Simulation summary

crystal  symmetry  method  lattice constant a [Å]  lattice constant c [Å]  measured
neodymium telluride NdTe2  P4/nmm  AM05  4.433  9.067  a = 4.413, c = 9.026 Å (diffraction)